Simulation summary

PBE+D3(BJ) predicts that GaAlO3 (R-3) (at 12 GPa) has a computed smallest direct gap of 4.430 eV. Measurements on GaAlO3 (alloy, R-3c) find a band gap of 6.45 eV (film, XPS energy-loss onset).
DFT (PBE) predicts that monoclinic Ti2HfMoC4 (P2/m) (uniaxial strain ∥ [001]: +2.4%) has a computed band gap of 0.0 eV.
GW (G0W0@PBEsol) predicts that trigonal Ga2AlSb3 (P3m1) has a computed smallest direct gap of 0.798 eV.
PBE+D4 predicts that hexagonal AlBN2 (P-6m2) (remark: without LO-TO splitting) has a highest zone-center phonon of 1207 cm-1.
DFT (PBE) predicts that tetragonal Al3As2Sb (I-4m2) (remark: doubtful) has an electron effective mass of 0.14 m_e.
DFT (PBEsol) gives hexagonal cesium cadmium bromide (P63/mmc) (sheared by +3.6% between the [11-20] and [1-100] axes) a lowest optical phonon at the zone centre (negative if imaginary) of 20.24 cm⁻¹, a mean electronic relative permittivity of 3.570 and a long-wavelength refractive index (mean over directions) of 1.889. When unstrained CsCdBr3 (hexagonal, P63/mmc) is measured, the refractive index is 1.76 (at 1000 nm).
DFT (PBE) gives rutile tantalum dioxide a volume of 12 Å³/atom. Measurements on TaO2 (I41/a) find a volume of 11.31 Å³/atom (diffraction).
optB88-vdW gives hexagonal zinc selenide a volume of 24 Å³/atom. Experimentally, it has a volume of 22.39 Å³/atom (diffraction).
WC gives a two-dimensional crystal of ordered WSe1.5S0.5 (uniaxial Δa/a_0 = +3%, with a the shortest lattice vector) an electron affinity of 4.0 eV.
DFT (PBE) gives CsBa2AsCl2 (P-6m2) (+0.75% uniaxial strain along [11-20]) a lattice constant c of 12.62 Å, a density of 3.849 g/cm³, a mean distance to the nearest neighbour of 3.380 Å, a shortest distance from Cs to its first shell of neighbours of 3.507 Å, a longest distance from Cs to its first shell of neighbours of 3.508 Å and a mean transverse strain of -0.211 %.
PET-OMat-S (machine-learned potential) gives rhombohedral Y2ZnO4 (R3m) ((11-20)-plane biaxial strain: -3%) a volume of 14 Å³/atom.
SCAN gives Ba2HfZrO6 (P4/mmm) (-1.6% biaxial strain in the (110) plane) (remark: doubtful) a hole mass (harmonic mean over directions) of 1.291 m_e.
HSE06@PBE gives trigonal Ge3Br2I4 (P-3m1) (+2% equibiaxial strain in (0001), other strain components zero) a computed band gap of 1.9 eV.
SevenNet-l3i5 (machine-learned potential) predicts that fcc copper has a longitudinal speed of sound in a polycrystal of 4.832 km/s, a transverse speed of sound in a polycrystal of 2.121 km/s and an elastic Debye temperature of 313.2 K. Experimentally, Cu (Fm-3m) has a longitudinal speed of sound of 4700 m/s (mean value), a transverse speed of sound of 2325 m/s (fcc) and a Debye temperature of 315 K (fcc, mean value).
DFT (PBE) predicts that Mn2NH (R-3m) (on the lattice of Mn2NF) has a mean distance to the nearest neighbour of 2.163 Å and a mean distance from the H site to its 6 nearest neighbours of 2.286 Å.
PBE+D3(BJ) predicts that monoclinic ordered WSe0.25S1.75 (Cm) ((100)-plane biaxial strain: -2.4%) has a volume of 17 Å³/atom.
r2SCAN meta-GGA predicts that monoclinic Li2NiCuO4 (P2/m) (remark: doubtful: it includes the strain energy of another functional's geometry) has a formation energy of -1.4 eV/atom.
r2SCAN meta-GGA predicts that tetragonal ordered K0.4Na0.6Br (I4/mmm) has a volume of 31 Å³/atom.
DFT (PBEsol) predicts that trigonal ordered MgS0.25Se0.25Te0.5 (P3m1) has a hole mass (harmonic mean over directions) of 0.505 m_e.
PBE+U gives rhombohedral SbFeO3 (R3c) a computed smallest direct gap of 2.356 eV.
r2SCAN meta-GGA predicts that cubic ordered Ba0.5Sr0.5TiO3 (Fm-3m) ((001)-plane biaxial strain: +1%) has an electron effective mass of 0.64 m_e.
DFT (PBEsol) gives monoclinic sodium ferrite (C2/m) a volume of 10 Å³/atom. In experiments on NaFeO2 (Pna21), the volume is 13.60 Å³/atom (diffraction).
DFT (PBE) gives rutile titanium dioxide (P42/mnm) ((001)-plane biaxial strain: -0.75%) a strain normal to the (001) plane of 0.488 %.
DFT (PBE) predicts that wurtzite indium arsenide (P63mc) (remark: without LO-TO splitting) has a highest zone-center phonon of 203 cm-1. In experiments on InAs (P63mc), the highest zone-centre phonon is 217.2 cm⁻¹ (nanostructure, 78 K, Raman scattering).